compound  space group  case  measured  method  remark  result
ordered Si$_{0.5}$Sn$_{0.5}$  R$\bar{3}$m  -  -  GGA-PBEsol  -  wavenumber of the lowest-lying optical phonon at the Brillouin zone centre (negative if imaginary) 50.74 cm⁻¹
SrBi2Ta2O9  I4/mmm  -2% biaxial strain in the (001) plane  -  r2SCAN meta-GGA  -  electron band mass 0.43 m_0
barium hafnium oxide Ba$_{2}$HfO$_{4}$  I4/mmm  -  -  PBE0@PBE  -  theoretical band-gap energy 5.80 eV
half-Heusler ScPdSb  F-43m  -  -  DFT-LDA  -  atomic volume 20.3 Å³ per atom
Mg$_{2}$Sn$_{2}$GeO$_{8}$  C2/m  -  -  MACE-MPA-0 (machine-learned potential)  -  atomic volume 12.9 Å³ per atom
trigonal elemental selenium  -  (0001) biaxial strain, ε$_{∥}$ = +1.6%, ε$_{⊥}$ = 0  -  optB88-vdW  -  wavenumber of the lowest-lying optical phonon at the Brillouin zone centre (negative if imaginary) 109.3 cm⁻¹
Rb$_{12}$IClBr$_{10}$  C2/m  at 3 GPa  -  HSE06@PBE  -  theoretical band-gap energy 5.23 eV
Pb3Si3N8  R-3m  -  -  PET-MAD-S 1.6 (machine-learned potential)  without LO-TO splitting  maximum zone-center phonon frequency (no LO-TO splitting) 788 cm⁻¹
Ga$_{2}$SeTe$_{2}$  C2/m  -  Ga2SeTe2 (defect zincblende with ordered vacancy planes, F-43m): band gap = 1.22 eV (optical transmission and reflectance)  DFT-LDA  -  theoretical band-gap energy 0.00 eV
ordered SrHf$_{0.5}$Zr$_{0.5}$O$_{3}$  P4/mcc  -  -  HSE06@PBE  -  theoretical band-gap energy 5.64 eV
Ba2HfPbO6  P4/mmm  -  -  vdW-DF-C09  -  atomic volume 15.2 Å³ per atom
ordered HfTe$_{1.5}$Se$_{0.5}$  -  2D slab  -  GGA-PBE  -  formation energy -0.95 eV per atom
Ga$_{2}$CS  R3m  uniaxially strained by +1% along [0001]  -  GGA-PBEsol  -  cell parameter a 3.500 Å; unit-cell edge length c 18.54 Å; density 4.650 g/cm3; mean nearest-neighbour distance 2.089 Å; smallest first-neighbour distance of carbon 1.977 Å; longest center-to-vertex distance in the C coordination polyhedron 2.051 Å
Co$_{2}$NiIn intermetallic  I4/mmm  -  -  GGA-PBE  -  formation energy 0.17 eV per atom
tetragonal BaO2  I4/mmm  -  volume = 16.33 Å³/atom (diffraction)  r2SCAN meta-GGA  -  atomic volume 16.6 Å³ per atom
ordered SbSBr$_{0.25}$I$_{0.75}$  Pm  -  -  r²SCAN+D3(BJ)  doubtful: it includes the strain energy of another functional's geometry  formation energy -0.55 eV per atom
gupeiite (triiron silicide)  -  -  saturation moment per atom = 1.2 μB (DO3, extrapolated to 0 K)  GGA-PBE  -  total magnetic moment per atom 1.25 Bohr magnetons per atom
ordered Rb$_{0.5}$K$_{0.5}$Br$_{0.5}$I$_{0.5}$  P4/mmm  (001) biaxial strain, ε$_{∥}$ = +3.6%, ε$_{⊥}$ = 0  -  PBE+D3  -  theoretical min. direct gap 3.735 eV
AlMo intermetallic  P3m1  -  -  GGA-PBE  -  theoretical band-gap energy 0.00 eV
beta-Ge3N4  P63/m  -1.2% biaxial strain in the (0001) plane  -  GGA-PBEsol  -  average in-plane normal stress (+ tensile, − compressive) -4.994 GPa
low quartz (silicon(IV) oxide)  -  +2.4% biaxial strain parallel to (0001)  SiO2 (amorphous): electron mass = 0.5 m_e (film, tunnelling effective mass, thermally grown thin oxide, Fowler-Nordheim tunnelling)  r2SCAN meta-GGA  -  electron band mass 0.51 m_0
ZrSSe  P3m1  on the lattice of SnSSe  -  PBE0@PBE  -  theoretical min. direct gap 2.937 eV
magnesium silicon nitride  R3m  +3% biaxial strain parallel to (0001)  unstrained MgSiN2 (Pna21): static permittivity = 9.5 (powder)  GGA-PBE  doubtful  static dielectric constant 10.8
NaVO2  R-3m  -1.5% biaxial strain in the (001) plane  -  SevenNet-l3i5+D3(BJ) (machine-learned potential)  not the ground state; without LO-TO splitting  maximum zone-center phonon frequency (no LO-TO splitting) 550 cm⁻¹